{"formula": "NbZrO4 (niobium zirconium oxide)", "sg": "P-4m2, tetragonal", "xc": "PBEsol", "formation energy from the elements [eV/atom]": -3.0}
{"formula": "copper(I) gallium oxide", "sg": "P63/mmc, hexagonal", "case": "lattice parameters set to CuInO2 values", "xc": "PET-OMAD-S (machine-learned potential)", "remark": "without LO-TO splitting", "highest-frequency Γ mode without LO–TO splitting [1/cm]": 586, "experiment": "unstrained CuGaO2 (rhombohedral delafossite, R-3m): highest zone-centre phonon 729 cm⁻¹ (Raman spectroscopy)"}
{"formula": "Cd3CTe", "sg": "Pmmm", "case": "at 1 GPa", "xc": "PBE", "remark": "doubtful", "lattice parameter b [angstrom]": 4.349, "minimum first-shell distance around C [angstrom]": 2.175, "first-shell C bond distance (max.) [angstrom]": 2.175}
{"formula": "Mn2PtPd5", "sg": "P4/mmm", "case": "on the lattice of Mn2PtNi5", "xc": "AM05", "density of electronic states g(E) within roughly 0.2 eV on either side of the Fermi level [states/eV per atom]": 0.891, "spin polarization ratio near the Fermi energy [%]": 42.36, "max. atomic spin moment m_s [μ_B]": 3.248}
{"formula": "YScIn2N4 (yttrium scandium indium nitride)", "sg": "Cm, monoclinic", "xc": "SevenNet-l3i5 (machine-learned potential)", "volume per atom [Å3/atom]": 13}
{"formula": "Fe3Mn6GeSi2", "sg": "P-3m1, trigonal", "case": "-2.25% isotropic strain within the (0001) plane", "xc": "PBEsol", "volume per atom [Å3/atom]": 10}
{"formula": "Ba2TiSnO6", "sg": "P4/mmm", "xc": "PBEsol", "remark": "without LO-TO splitting", "highest-frequency Γ mode without LO–TO splitting [1/cm]": 674}
{"formula": "RuAsP", "sg": "Pmn21, orthorhombic", "xc": "PBEsol", "volume per atom [Å3/atom]": 15}